* Li<sub>2</sub>CuO<sub>2</sub> (lithium cuprate) (C2/c), uniaxial [100] strain of -1.5%: DFT-LDA (remark: doubtful) strain averaged over the two transverse directions 0.523 %
* orthorhombic tridymite (silica) (C222<sub>1</sub>), (001) biaxial strain, ε = +1%: BKS (force field) (remark: without LO-TO splitting) highest phonon wavenumber at q = 0 (without LO–TO splitting) 1268 cm^-1; vs experimental value: unstrained SiO2 (rutile (stishovite), P42/mnm): highest zone-centre phonon = 967 cm⁻¹ (Raman scattering)
* TaP (tantalum phosphide) (I4<sub>1</sub>md): r2SCAN meta-GGA Voigt–Reuss–Hill shear modulus 124.8 GPa, VRH-averaged elastic modulus E 313.0 GPa, C<sub>11</sub> 371.5 GPa, C<sub>12</sub> 165.2 GPa, C<sub>13</sub> 135.2 GPa, C<sub>33</sub> 308.4 GPa
* HfZrN2 (C2/m), -3% uniaxial strain along [001]: GGA-PBE cell length a 12.23 Å, unit cell dimension b 3.202 Å, cell length c 5.338 Å, density 10.52 g/cm^3, mean nearest-neighbour distance 2.241 Å, shortest center-to-vertex distance in the N coordination polyhedron 2.233 Å
* Cs4PbCTe (R3m): PET-OMat-S+D3(BJ) (machine-learned potential) (remark: without LO-TO splitting) highest phonon wavenumber at q = 0 (without LO–TO splitting) 627 cm^-1
* InGaN2 (R-3m), at 16 GPa: GFN1-xTB (tight binding) volume per atom 11.3 Å^3/atom
* ordered In<sub>0.5</sub>Ga<sub>0.5</sub>S, 2D sheet, at the lattice parameters of InGaSe<sub>2</sub>: GGA-PBE theoretical VBM–CBM gap 1.30 eV
* ceria (CeO<sub>2</sub>) (Fm-3m): DFT-LDA bulk modulus B<sub>0</sub> 206 GPa; vs experimental value: bulk modulus = 220 GPa (powder, high-pressure synchrotron X-ray diffraction)
* Cs<sub>2</sub>YAsSe (P-6m2), uniaxial [11-20] strain of +2.4%: PET-OMat-S (machine-learned potential) (remark: doubtful: it relaxed to a cell whose proportions differ from the given one's by over 8%) softest optical mode frequency at q = 0 (negative if unstable) -55.07 cm^-1
* Lu<sub>2</sub>CuS<sub>4</sub> (I4/mmm), at the lattice parameters of Ce<sub>2</sub>CuS<sub>4</sub>: GGA-PBEsol mean nearest-neighbour distance 2.438 Å, mean bond length between the Lu site and its 9 nearest neighbours 3.018 Å
* In<sub>6</sub>MoO<sub>12</sub> (R-3): GGA-PBEsol theoretical smallest valence-to-conduction band gap at the same k-point 2.170 eV
* LuFe<sub>2</sub>B<sub>2</sub> (I4/mmm): GGA-PBE ΔH<sub>f</sub> -0.46 eV per atom
* SnPt<sub>2</sub>S<sub>3</sub>Se<sub>3</sub> (P3m1), uniaxial [11-20] strain of +0.75%: PET-OMat-S+D3(BJ) (machine-learned potential) (remark: doubtful: it relaxed to a cell whose proportions differ from the given one's by over 8%) volume per atom 20.2 Å^3/atom
* hcp Zn (P63/mmc): PET-OMat-S (machine-learned potential) (remark: doubtful: it relaxed to a cell whose proportions differ from the given one's by over 8%) C<sub>44</sub> 24.42 GPa, ν<sub>H</sub> 0.378, longitudinal acoustic velocity (polycrystalline average) 3.482 km/s, transverse sound velocity v<sub>t</sub> of the polycrystalline aggregate 1.543 km/s, elastic Debye temperature θ<sub>D</sub> 210.0 K; vs experimental value: C44 = 37.8 GPa (single crystal), Poisson's ratio = 0.25 (hcp), longitudinal speed of sound = 4.21 km/s (298 K), transverse speed of sound = 2.41 km/s (polycrystal, 293 K), Debye temperature = 235 K (representative value)
* PdCo<sub>3</sub> (P-6m2): WC near-Fermi-level density of states (DOS, window half-width ≈ 0.2 eV) 1.031 states/eV per atom, average v<sub>F</sub> 2.892 10⁵ m/s, spin polarisation in the vicinity of the Fermi level -69.06 %, maximum local spin moment 1.834 Bohr magnetons
* TaRuIrCo (Pmmm): GGA-PBE ΔH<sub>f</sub> -0.39 eV per atom